With HSE06 hybrid DFT, we obtain for Ga1 In2 N3 (P3m1) a calculated band gap of 0.66 eV.

With HSE06 hybrid DFT, we obtain for Au1 Cr4 In1 Se8 (F-43m) a calculated band gap of 0.25 eV.

Calculations on a sheet of TaMo3S8 with r2SCAN meta-GGA yield a density of states within about 0.2 eV of the Fermi level of 0.239 states/eV per atom.

With PBE+U, we obtain for Fe3 K1 Mn4 O12 (Im-3) a largest spin moment on one atom of 4.260 μB.

Calculations on full-Heusler Ni<sub>2</sub>MnSn with DFT (PBE) yield a volume of 13.9 Å³ per atom. Measurements on it find a volume of 13.91 Å³/atom (diffraction).

Calculations on WMoTe4 (P-6m2) (+3% biaxial strain in the (0001) plane) with rev-vdW-DF2 yield a lattice constant a of 3.641 Å, a lattice constant c of 13.88 Å, a density of 8.234 g/cm³, a mean distance to the nearest neighbour of 2.755 Å, a shortest distance from W to its first shell of neighbours of 2.756 Å and a longest distance from W to its first shell of neighbours of 2.756 Å.

Calculations on Ni2 Sr1 Ti1 Zn1 (Amm2) with rSCAN (remark: doubtful: it includes the strain energy of another functional's geometry) yield an energy of formation of 0.02 eV per atom.

Calculations on PtPd2NiSi4 (Pm) with DFT-LDA (remark: doubtful: it includes the strain energy of another functional's geometry) yield an energy of formation of -0.64 eV per atom.

Calculations on Re2Mo2S3Te5 (Pm) with r²SCAN+D3(BJ) yield a density of 7.857 g/cm³, a mean distance to the nearest neighbour of 2.518 Å, a lattice constant a of 5.964 Å, a lattice constant b of 3.308 Å, a lattice constant c of 13.91 Å and a β of the conventional cell of 91.00 °.

Calculations on Al1 Ga1 In2 O6 (Cm) (biaxial ε<sub>∥</sub> = -0.5%, (100) plane) with MACE-MPA-0+D3(BJ) (machine-learned potential) yield a volume of 11.7 Å³ per atom.

Calculations on Ge1 Si3 Ti2 (C2) (biaxial ε<sub>∥</sub> = -4.5%, (001) plane) with vdW-DF-cx yield a calculated band gap of 0.00 eV.

Calculations on S4 Ti1 Zr1 (P-4m2) with DFT (PBE) yield a volume of 19.7 Å³ per atom.

With DFT (PBEsol), we obtain for titania(B) (C2/m) a volume of 11.8 Å³ per atom. Experiment gives TiO2 (P42/mnm) a volume of 10.39 Å³/atom (diffraction).

With DFT (PBE), we obtain for Ag1 H1 O6 Ta2 (R3) a mean electron mass of 1.32 electron masses.

Calculations on Li<sub>3</sub>SbS<sub>4</sub> (lithium thioantimonate) (I-43m) with PET-MAD-S 1.6 (machine-learned potential) yield an energy of formation of -0.87 eV per atom.

Calculations on Cs2 La1 Te6 Y1 Zn2 (C2/m) (uniaxial strain ε = -1% along [001]) with DFT (PBE) yield a hole mass (harmonic mean over directions) of 0.421 m_e, an energy relative to the unstrained cell of 0.593 meV/atom and a uniaxial stress, positive in tension of -0.486 GPa.